{"compound": "(011) GaIrS surface", "space_group": "Pmn21", "system": "outermost layer Ga, subsurface S, from the bulk band edges", "method": "r²SCAN", "IP [eV]": 5.58}
{"compound": "Sr2InTaO6", "space_group": "P21/c", "system": "(001) surface, ending in 2 O over InTa, from the bulk band edges", "method": "r²SCAN", "IP [eV]": 6.31}
{"compound": "(11-1) ordered GeTe0.8Se0.2 surface", "space_group": "C2/m", "system": "outermost layer a half-occupied layer of Ge, subsurface Te, from the bulk band edges", "method": "r2SCAN+rVV10", "IP [eV]": 4.29}
{"compound": "(110) LiGe2N3 surface", "space_group": "Cmc21", "system": "outermost layer LiGeN, subsurface N, from the bulk band edges", "method": "r²SCAN", "IP [eV]": 6.00}
{"compound": "(01-12) rhombohedral GaF3 surface", "system": "outermost layer a half-occupied layer of F, subsurface F and Ga, from the bulk band edges", "method": "HSE", "IP [eV]": 13.32}
{"compound": "(11-1) CuAlTeSe surface", "space_group": "Cc", "system": "outermost layer Se, subsurface Al, from the bulk band edges", "method": "r²SCAN", "IP [eV]": 5.09}
{"compound": "CsTl", "space_group": "Fddd", "system": "(011) surface, ending in Cs over Cs and Cs, from the bulk band edges", "method": "HSE", "IP [eV]": 1.93}
{"compound": "(100) Ba2YInTe5 surface", "space_group": "Cmc21", "system": "outermost layer a half-occupied layer of Ba2YInTe5, subsurface Ba2YInTe5, from the bulk band edges", "method": "HSE", "IP [eV]": 4.97}
{"compound": "Ca2YW2O8(AsO4)", "space_group": "I41/a", "system": "(001) surface, ending in 2 O over Ca, from the bulk band edges", "method": "HSE", "IP [eV]": 8.47}
{"compound": "(103) BiSbS3 surface", "space_group": "Pnma", "system": "outermost layer S (out of BiSbS), subsurface Sb, BiS, S and S, from the bulk band edges", "method": "HSE", "IP [eV]": 5.80}
{"compound": "KH", "space_group": "Fm-3m", "system": "(210) surface, ending in half a plane of KH over KH, from the bulk band edges", "method": "r²SCAN", "IP [eV]": 4.12}
{"compound": "(101) Cu2MgSiTe4 surface", "space_group": "I-42m", "system": "outermost layer a half-occupied layer of Mg, subsurface Te, from the bulk band edges", "method": "HSE", "IP [eV]": 5.60}
{"compound": "(001) K2ReOCl5 surface", "space_group": "Pnma", "system": "outermost layer Cl, subsurface O, Cl and Cl, from the bulk band edges", "method": "HSE", "IP [eV]": 6.43}
{"compound": "(10-1) ordered SrSn0.5Ge0.5Te2 surface", "space_group": "P2/m", "system": "outermost layer Te, subsurface SrSn, from the bulk band edges", "method": "HSE", "IP [eV]": 4.22}
{"compound": "(001) C4H4CdN4O6 surface", "space_group": "P21/c", "system": "outermost layer H (out of HO), subsurface H (out of HN), N, C, N, CH (out of CHO), C, H, C, C, H, C, CHO, N, O, C, N, HN, HO, O, N, Cd, O, 2 O, O, Cd, N, O, HO, HN, N, C, O, N and CHO, from the bulk band edges", "method": "r2SCAN+rVV10", "IP [eV]": 6.59}
{"compound": "(100) Ba2UO2(PO4)2 surface", "space_group": "C2/m", "system": "outermost layer O, subsurface Ba, from the bulk band edges", "method": "r²SCAN", "IP [eV]": 7.05}
{"compound": "(10-11) 2H delafossite CuCrO2 surface", "system": "outermost layer a half-occupied layer of O, subsurface a half-occupied layer of CuO, a half-occupied layer of Cr, a half-occupied layer of CuO, a half-occupied layer of O and Cr, from the bulk band edges", "method": "r2SCAN+U", "IP [eV]": 5.30}
{"compound": "BaVOF4", "space_group": "Fdd2", "system": "(110) surface, ending in OF over F, from the bulk band edges", "method": "HSE", "IP [eV]": 7.47}
{"compound": "(131) beta-SnSe surface", "system": "outermost layer Sn, subsurface Se, from the bulk band edges", "observed": "SnSe (orthorhombic (GeS-type, Pnma)): ionisation energy 4.92 eV ((100) face, XPS secondary cut-off)", "method": "r2SCAN+rVV10", "IP [eV]": 4.57}
{"compound": "(001) low-temperature V3O5 surface", "system": "outermost layer a half-occupied layer of O, subsurface 2 O and 2 V, from the bulk band edges", "method": "r2SCAN+U", "IP [eV]": 5.05}
{"compound": "Sr3GeN3", "space_group": "R-3", "system": "(10-11) surface, ending in Sr over N, from the bulk band edges", "method": "r²SCAN", "IP [eV]": 2.18}
{"compound": "Ca2MgO3", "space_group": "P-3m1", "system": "(10-11) surface, ending in half a plane of Ca over O and Ca, from the bulk band edges", "method": "r²SCAN", "IP [eV]": 3.83}
{"compound": "(001) Y2CoF8 surface", "space_group": "C2/m", "system": "outermost layer F, subsurface 2 F, from the bulk band edges", "method": "HSE", "IP [eV]": 7.55}
{"compound": "(100) BaSrMnSe3 surface", "space_group": "Pnma", "system": "outermost layer Ba, subsurface Se, from the bulk band edges", "method": "r2SCAN+rVV10", "IP [eV]": 4.26}